DFT results

SnTe (F-43m) by PET-OMAD-S (machine-learned potential) => average volume per atom 44.3 Å³/atom [expt.: SnTe (Fm-3m): volume 31.55 Å³/atom (diffraction)]
wurtzite zinc telluride (P63mc) by PBE => average volume per atom 29.8 Å³/atom [expt.: volume 27.59 Å³/atom (diffraction)]
MnFeNi (Cm), +1.5% uniaxial strain along [010] by PBE => average volume per atom 11.1 Å³/atom
rhombohedral La2 Te6 W1 (R-3), at 1.5 GPa by PBE => average volume per atom 30.3 Å³/atom
orthorhombic Ca1 Hf1 Pt2 (Amm2) by vdW-DF-C09 => average volume per atom 19.4 Å³/atom
trigonal Mg1 O6 Zn5 (P3m1), +1% uniaxial strain along [1-100] by PET-MAD-S 1.6 (machine-learned potential) => average volume per atom 11.8 Å³/atom
hexagonal Al1 Ru3 Si2 W3 (P-62m), at 4 GPa by PBE => average volume per atom 14.3 Å³/atom
rhombohedral O6 Sr1 Zr3 (R32) by PBEsol => average volume per atom 13.0 Å³/atom
hexagonal carbon dioxide (CO2) (P6222), at 9 GPa by MACE-MPA-0+D3(BJ) (machine-learned potential) => average volume per atom 8.2 Å³/atom [expt.: CO2 (Pa-3) at ambient pressure: volume 14.82 Å³/atom (150 K, diffraction)]
monoclinic Ga1 In1 S1 Se1 (Pm), +0.75% uniaxial strain along [100] by SevenNet-l3i5+D3(BJ) (machine-learned potential) => average volume per atom 25.8 Å³/atom
rhombohedral C5 Ti8 (R-3m) by r²SCAN => average volume per atom 12.4 Å³/atom
orthorhombic Ge3 Si5 (Pmm2) by AM05 => average volume per atom 21.1 Å³/atom